Calculated properties

C5 Nb2 Si2 Ti1 in No. 156 (cell parameters taken from ZrNb2Si2C5) was studied in MS-PBEl, where its near-Fermi-level density of states (DOS, window half-width ≈ 0.2 eV) equals 0.377 states/eV per atom.
B4 Ta2 V1 in No. 71 was studied in HSEsol, where its near-Fermi-level density of states (DOS, window half-width ≈ 0.2 eV) equals 0.267 states/eV per atom.
Within DFT-PBEsol, ordered PbSn2Te1.5Se1.5 in No. 12 (remark: doubtful: it relaxed to a cell whose proportions differ from the given one's by over 8%) is found to have a G_VRH of 28.08 GPa, a Hill Young's modulus E_H of 70.70 GPa, a highest phonon frequency at q = 0 for the cell used in the calculation of 132.9 cm-1, a ΔE_mix vs. Immm PbSn2Te3 and Immm PbSn2Se3 of 14.57 meV/atom, a ν (Hill average) of 0.259 and a longitudinal wave velocity of the polycrystalline aggregate of 3.483 km/s.
When C2 Cu1 N2 S2 (P-1) is measured, the volume is 17.25 Å³/atom (300 K, diffraction). Within r2SCAN+D3(BJ), C2 Cu1 N2 S2 in No. 14 is found to have a mean atomic volume of 17.4 Å3/atom.
Ca2 Ga1 Ni2 in No. 12 was studied in DFT-PBEsol, where its near-Fermi-level density of states (DOS, window half-width ≈ 0.4 eV) equals 0.584 states/eV per atom.
Cl3 In1 Li2 in No. 71 was studied in r2SCAN+SOC, where its mean atomic volume equals 22.3 Å3/atom.
Within DFT-PBEsol, ordered ZnS0.5Se0.5 in No. 115 (1.5 GPa) is found to have a mean atomic volume of 20.4 Å3/atom.
Within DD-r2SCANH, MgBeSe2 in Cm is found to have a calculated minimum vertical band gap of 4.541 eV.
Ge1 Ru5 in No. 164 was studied in DFT-PBEsol (remark: without LO-TO splitting), where its highest-frequency Γ mode without LO–TO splitting equals 243 cm-1.
Hf4N4At3Br in Fmm2 was studied in HSE06+D3(BJ), where its bulk elastic modulus equals 49 GPa.
Within SCAN+rVV10, Ba1 Pt1 Te1 in No. 109 is found to have a calculated band gap E_g of 0.00 eV.
Ba2 Co1 Cu2 O2 S2 in No. 139 (12 GPa) was studied in PET-OMat-S (machine-learned potential) (remark: doubtful: it relaxed to a cell whose proportions differ from the given one's by over 8%), where its lowest Γ-point phonon frequency excluding acoustic modes (imaginary reported as negative) equals 71.86 cm-1.
Within PBEsol+SOC, Ga1 K1 S4 Si1 in No. 82 is found to have a hole eff. mass (directional harmonic avg.) of 1.762 m_0.
Within EAM (force field), Co1 Ni1 Zr2 in No. 11 (remark: doubtful: it relaxed to a cell whose proportions differ from the given one's by over 8%) is found to have a bulk elastic modulus of 129 GPa.
BaPdZn2Ga in Imm2 (at 2 GPa) was studied in HISS+SOC, where its mean atomic volume equals 21.3 Å3/atom.
Within DFT-PBEsol, NbCrMo in Imma is found to have a longitudinal wave velocity of the polycrystalline aggregate of 5.863 km/s, a polycrystalline transverse sound velocity of 2.331 km/s and an elastic-constant Debye temperature T_D of 317.8 K.